[DFT (r2SCAN)] Sc2Hf2N3 (scandium hafnium nitride) (space group P-1, no. 2), neutral Sc-on-Hf antisite (Sc_Hf), 28-atom supercell: mean radial displacement of the defect's first coordination shell (positive outward) = 0.011 Å, maximum host-atom displacement = 0.017 Å
[PBEsol+DMFT] CrTiCN (space group P4mm), (100) surface, 10.3 Å film: max. long-lived d moment (PM state) = 2.520 μB, largest equal-time local magnetic moment of any d shell = 2.852 μB
[r²SCAN+D3(BJ)] CaHI (space group P4/nmm), sheet, 1 layer: cleavage energy Ecl = 0.24 J m⁻²
[BEEF-vdW] Rb2K4SbBi (space group P-6m2, no. 187): computed highest occupied to lowest unoccupied eigenvalue gap = 0.000 eV
[PET-OMat-S (machine-learned potential)] Ca2HfPt7P3 (calcium hafnium platinum phosphide) (space group I-4m2, no. 119), neutral Hf-on-Ca antisite (Hf_Ca), relative to the pure elements, supercell of 26 atoms: formation enthalpy = 1.22 eV
[r²SCAN+D3(BJ)] HfZrSn2Se8 (hafnium zirconium tin selenide) (space group P-1, no. 2): density of states N(E) averaged over approximately EF ± 0.4 eV = 0.236 states/eV per atom, Hill-averaged shear modulus GH = 16.47 GPa, Hill-averaged Young's modulus = 42.07 GPa, ΔE_mix vs. P-1 HfSnSe4 and P-1 ZrSnSe4 = 0.136 meV/atom, Poisson's ratio (Voigt–Reuss–Hill average) = 0.277
[PET-OMAD-S (machine-learned potential)] GaB4AsP3Sb (space group P1, no. 1): formation energy from the elements = -0.13 eV/atom
[hybrid DFT (HSE06)] GaAl4N5 (space group I4/m): a-axis lattice constant = 6.436 Å, c = 4.067 Å, density ρ = 4.883 g/cm³, avg. NN distance rNN = 2.008 Å, separation of the closest pair of atoms = 2.002 Å
[DFT (r2SCAN)] Fe4Co3PtNi2 intermetallic (space group P4mm, no. 99), (1 1 0) surface, 6.0 Å thick layer (remark: doubtful): spin polarization around the Fermi energy = -66.96 %
[hybrid DFT (HSE06)] La6ZnBi2 intermetallic (space group P-62m, no. 189), (10-10) surface, 22.4 Å thick layer (remark: doubtful: it includes the strain energy of another functional's geometry): E_surf = 0.73 J m⁻²
[PBEsol+DMFT] anti-CdI2-type Ti2O (space group P-3m1), Al substituting for Ti, 1 in 18: max. long-lived d moment (PM state) = 0.108 μB, largest equal-time local magnetic moment of any d shell = 1.584 μB
[hybrid DFT (HSE06)] HfNbIn (space group I4mm): density of states N(E) averaged over approximately EF ± 0.2 eV = 0.784 states/eV per atom, avg. Fermi velocity vF = 2.746 10⁵ m/s
[PBEsol+D3] BaMgBiF (barium magnesium bismuth fluoride) (space group P4/nmm, no. 129), (1 0 0) surface, 11.6 Å thick layer (remark: doubtful: it includes the strain energy of another functional's geometry): E_surf = 0.84 J m⁻²
[r²SCAN+SOC] La2NSeF (space group C2/m), (110) surface, 11.4 Å film (remark: doubtful: it includes the strain energy of another functional's geometry): E_surf = 0.90 J m⁻²
[hybrid DFT (HSE06)] CaPbO3 (space group Pnma), (001) surface, 11.3 Å film: E_surf = 0.96 J m⁻²
[hybrid DFT (HSE06)] Ba2La2ZnW2O12 (space group R-3, no. 148), substitutional Ta on the W site (Ta_W), sublattice concentration 1/4: computed largest gap near EF = 4.255 eV, total magnetization of the cell = 1 μB, highest spin moment of any atom = 0.183 μB [observed: undoped Ba2La2ZnW2O12 (R-3): band gap = 3.75 eV (powder, diffuse reflectance)]
[DFT (PBEsol)] SrWGaO5 (strontium tungsten gallium oxide) (space group C2/c, no. 15), (1 1 0) surface, 10.3 Å thick layer: E_surf = 0.80 J m⁻²
[DFT (PBEsol)] Ni6AgS8 (nickel silver sulfide) (space group R-3, no. 148), substitutional Cl on the S site (Cl_S) (next to 1 Ag and 3 Ni), sublattice concentration 1/16: density of states N(E) averaged over approximately EF ± 0.4 eV = 0.604 states/eV per atom
[PET-OMat-S (machine-learned potential)] YbHg (space group Pm-3m), (110) surface, 13.0 Å film: E_surf = 0.84 J m⁻²
[DFT (r2SCAN)] SnSi3CGe3(11-20) surface (space group R3m, no. 160), 9.6 Å thick layer: avg. NN distance rNN = 2.222 Å, extent of the slab's atomic coordinates along the surface normal = 8.611 Å, separation of the closest pair of atoms = 1.767 Å
[DFT (PBEsol)] Ru2CoAl2 intermetallic (space group I4/mmm, no. 139): density of states N(E) averaged over approximately EF ± 0.2 eV = 0.849 states/eV per atom, spin polarization around the Fermi energy = -24.57 %, Hill-averaged shear modulus GH = 103.7 GPa, Hill-averaged Young's modulus = 265.3 GPa, single-crystal elastic constant C11 = 277.3 GPa, single-crystal elastic constant C12 = 183.7 GPa
[DFT (PBEsol)] CoPTe (space group P213, no. 198) (remark: without LO-TO splitting): highest-frequency Γ mode without LO–TO splitting = 363 1/cm
[optB88-vdW] RbTlI2 (rubidium thallium iodide) (space group R-3m, no. 166), (10-10) surface, 8.7 Å thick layer: E_vac − E_CBM = 2.82 eV
[HISS] Pb6Se5Te(0 1 0) surface (space group C2/m, no. 12), 13.1 Å thick layer: VBM depth below vacuum = 5.15 eV